First-principles data

SrLaAlO4 [I4mm], lead at the aluminum position (PbAl), substitution level 1/5
functional: RPBE
remark: doubtful: it includes the strain energy of another functional's geometry
energy of substitution: 8.6 eV

SnSi2CGe2 [P3m1], arsenic at the germanium position (AsGe) (3-fold site), at a (0001) biaxial strain of -2% (ordered structure's axes), site fraction 1/8
functional: DFT-LDA
remark: doubtful: it includes the strain energy of another functional's geometry
energy of substitution: 0.3 eV

Lu3InN4 [C2/m], neutral indium vacancy defect (VIn), simulation box of 32 atoms
functional: DFT (PBEsol)
remark: doubtful
net spin magnetic moment per cell: 0.337 Bohr magnetons
maximum site-projected spin moment: 0.065 Bohr magnetons

ordered In0.5Ga0.5Se, two-dimensional (2D) nanosheet
functional: DFT (PBEsol)
lattice constant a: 3.862 Å
length of lattice vector b: 20.12 Å
average nearest-neighbor distance: 2.521 Å
geometric thickness (center to center of the outermost atoms): 5.277 Å
mean separation ⟨d⟩ between gallium and its 4 closest neighbors: 2.491 Å

CaCu5-type LaCu5 [P6/mmm]
functional: DFT (PBE)
density of states N(E) averaged over approximately EF ± 0.4 eV: 0.610 states/eV per atom

TaTiC2(110) slab [P4/mmm], slab thickness = 8.8 Å
functional: DFT (PBE)
computed band gap: 0.0 eV

Sn4Ge2HfSiO16 [Fmmm], neutral Si-on-Sn antisite (site 2 of 2), 24-atom cell
functional: DFT (PBE)
average outward relaxation of the first-neighbor shell around the defect: -0.173 Å
largest displacement magnitude among host-lattice atoms: 0.228 Å

HfMoN2(11-20) slab [P-6m2], slab thickness = 8.9 Å
functional: DFT (PBE)
work function: 3.9 eV

GaAl2N3 [Cm]
functional: HSE06@PBE
computed maximum bandgap in the neighbourhood of the Fermi energy: 4.466 eV
computed energy separation between the highest filled and lowest empty states: 4.466 eV
observed: GaAl2N3 (alloy, P63mc): band gap 4.87 eV (film, optical transmittance and reflectance)

VWCN [R3m], (11-20) surface, 4.5 Å film
functional: DFT (PBE)
density of states N(E) averaged over approximately EF ± 0.2 eV: 0.553 states/eV per atom

PdGa2Al2Ge [R3m]
functional: PET-OMat-S (machine-learned potential)
elastic stiffness c44: 16.84 GPa

rutile TiO2 [P42/mnm], (110) surface, 13.1 Å film
functional: DFT (PBE)
average nearest-neighbor distance: 1.875 Å
distance between the top and bottom atomic planes of the slab: 12.69 Å
shortest interatomic distance: 1.799 Å

WGeSi [P4/mmm]
functional: DFT (PBEsol)
bulk modulus K: 212 GPa

HfSnO4 [Cmmm], under -0.75% of biaxial strain in the (001) plane ({001} on the underlying tetragonal axes)
functional: DFT (PBEsol)
lattice constant a: 6.723 Å
length of lattice vector b: 6.774 Å
cell parameter along the c axis: 3.211 Å

ZnCd2Se2Te [P3m1], neutral selenium vacancy defect (VSe) (next to 3 Cd and 1 Zn), simulation box of 24 atoms
functional: r2SCAN meta-GGA
average outward relaxation of the first-neighbor shell around the defect: -0.116 Å
largest displacement magnitude among host-lattice atoms: 0.997 Å

Hf2ZrS2Se4 [Cm], sheet, 1 layer
functional: PBE+D3(BJ)
remark: doubtful
average electron effective mass: 0.37 m_0

CoNiSi2(001) slab [P21], slab thickness = 4.4 Å
functional: DFT (PBE)
work function: 4.7 eV

ordered Ta0.25Nb0.75S2(100) slab [Cmmm], slab thickness = 4.2 Å
functional: r2SCAN meta-GGA
work function: 5.5 eV

monoclinic CoSb2 [P21/c]
functional: DFT (PBE)
lattice constant a: 6.531 Å
length of lattice vector b: 6.411 Å
cell parameter along the c axis: 6.567 Å
crystal density: 8.204 g cm⁻³
average nearest-neighbor distance: 2.538 Å
conventional unit-cell parameter β: 117.1 degrees
observed: a = 6.508, b = 6.388, c = 6.543 Å (powder, on the paper's own axes), density 8.37 g/cm³ (arsenopyrite, 298 K)

IrNi3(11-20) slab [R-3m], slab thickness = 6.5 Å
functional: r²SCAN+rVV10
density of states N(E) averaged over approximately EF ± 0.2 eV: 1.143 states/eV per atom
DOS spin polarization near EF: -57.08 %
maximum site-projected spin moment: 1.001 Bohr magnetons

ordered Mg0.25Zn0.75O [Amm2]
functional: DFT-LDA
lattice constant a: 3.231 Å
length of lattice vector b: 7.700 Å
cell parameter along the c axis: 7.690 Å

Ag3LiCd2 [P-3m1]
functional: DFT-LDA
atomic volume: 17 Å^3/atom

Ti3Sn [Pm-3m], neutral titanium-on-tin antisite (TiSn), simulation box of 32 atoms
functional: DFT (PBEsol)
density of states N(E) averaged over approximately EF ± 0.4 eV: 1.381 states/eV per atom

mohite (Cu2SnS3), (010)-oriented surface, slab thickness = 11.6 Å
functional: PBE+D3(BJ)
remark: doubtful: the cells may differ in a second way, such as a distortion that only some of them made, so their differences needn't come from the stated change
work function: 4.9 eV